Simulation summary

Experimentally, unstrained AlN (zinc blende, F-43m) has a band gap of 5.34 eV (indirect).
Task: estimate the HSE06 result for AlN (space group F$\bar{4}$3m, cubic) (-0.8% equibiaxial strain in (001)).
Answer: calculated band gap 4.50 eV

Q: What does PBE0@PBE give for Al$_{2}$PAs (space group P3m1, trigonal)?
A: The calculated band gap is 3.05 eV.

Q: What does PBE+D4 give for a sheet of In3Al2GaSe4Te2 (+3% uniaxial strain along a shortest lattice vector, other dimensions held) (remark: doubtful)?
A: The hole mass (harmonic mean over directions) is 4.742 m_e.

Q: What does optB88-vdW give for BiSb$_{3}$Se$_{3}$Te$_{3}$ (space group R3m, rhombohedral) (remark: doubtful: the gap is so narrow that the bands may be inverted)?
A: The electron effective mass is 0.17 m_e.

Q: What does PBE give for Pt5RuGe2Si (space group Pm)?
A: The volume is 15.5 Å³/atom.

Experimentally, Sn2SrAs2 (R-3m) has a volume of 27.27 Å³/atom (diffraction).
Q: What does MACE-MPA-0 (machine-learned potential) give for Sn$_{2}$SrAs$_{2}$ (space group R$\bar{3}$m, rhombohedral)?
A: The volume is 28.4 Å³/atom.

Q: What does SevenNet-l3i5 (machine-learned potential) give for MnWB$_{8}$ (space group P2/m, monoclinic)?
A: The formation energy is -0.19 eV/atom.

Task: estimate the PBE result for SrMn2Si2 (space group P4mm).
Answer: formation energy -0.06 eV/atom

Q: What does MACE-MPA-0 (machine-learned potential) give for Pb2ScNbO6 (space group Amm2)?
A: The shear modulus (Hill average) is 44.28 GPa and the Young's modulus (Hill average) is 114.6 GPa.

Task: estimate the PET-OMAD-S+D3(BJ) (machine-learned potential) result for cuprite Cu$_{2}$O (+1.5% equibiaxial strain in (001)).
Answer: lowest optical phonon at the zone centre (negative if imaginary) 24.97 cm⁻¹

Q: What does SevenNet-l3i5 (machine-learned potential) give for RuVO$_{3}$ (space group R3c, rhombohedral) (remark: doubtful: it relaxed to a cell whose proportions differ from the given one's by over 8%)?
A: The volume is 10.5 Å³/atom.

Task: estimate the PBE result for SnIn$_{4}$ (space group C2/m, monoclinic) (-0.75% equibiaxial strain in (001)).
Answer: longest distance from In to its first shell of neighbours 3.627 Å and strain normal to the (001) plane 0.405 %

Q: What does r2SCAN give for Sb2Cr2O7 (space group Fd-3m)?
A: The largest spin moment on one atom is 3.810 μB.

Q: What does HSE03 give for CuRhCs$_{4}$C$_{4}$ (space group P$\bar{3}$m1, trigonal) (+4.5% equibiaxial strain in (11$\bar{2}$0))?
A: The calculated smallest direct gap is 1.399 eV.

Task: estimate the PBEsol result for Ni$_{2}$PtFe (space group Pmma, orthorhombic) (+3% equibiaxial strain in (100)).
Answer: volume 12.5 Å³/atom

Task: estimate the rVV10 result for AsSb$_{3}$ (space group Cm, monoclinic) (-1% equibiaxial strain in (100)).
Answer: density of states within about 0.2 eV of the Fermi level 0.119 states/eV per atom

Measurements on Sb2Te3 (rhombohedral, R-3m) find a formation enthalpy of -56.5 kJ/mol (298 K).
Task: estimate the r2SCAN+D3(BJ) result for Sb2Te3 (space group Pnma) (remark: doubtful: it includes the strain energy of another functional's geometry).
Answer: formation energy -0.09 eV/atom

Task: estimate the r2SCAN result for Zr$_{2}$HfCo$_{6}$Si$_{6}$ (space group C2/m, monoclinic) (+1.6% biaxial strain parallel to (001), zero out-of-plane strain).
Answer: density of states within about 0.4 eV of the Fermi level 0.536 states/eV per atom, energy relative to the unstrained cell 9.756 meV/atom and mean in-plane stress, positive in tension 7.190 GPa

Q: What does PBEsol give for In$_{2}$GaAlS$_{6}$ (space group P-6m2) (at 1 GPa)?
A: The change in volume is -1.168 %.

Task: estimate the PW91 result for monoclinic Pb₄SSeTe₂ (space group P2/m, no. 10).
Answer: formation energy -0.49 eV/atom

Task: estimate the r2SCAN+D4 result for ZnCd$_{3}$Se$_{4}$ (space group P2$_{1}$, monoclinic).
Answer: hole mass (harmonic mean over directions) 0.279 m_e

Q: What does PBE+U give for SnCo$_{2}$MgO$_{6}$ (space group Amm2, orthorhombic)?
A: The largest spin moment on one atom is 2.900 μB.

Q: What does LDA give for Pb6SSe2Te3 (space group C2/m) (remark: doubtful)?
A: The electron effective mass is 0.12 m_e.

Q: What does PBEsol give for Zr$_{3}$HfO$_{8}$ (space group P4/mmm, tetragonal) (at 5 GPa)?
A: The change in volume is -1.836 %.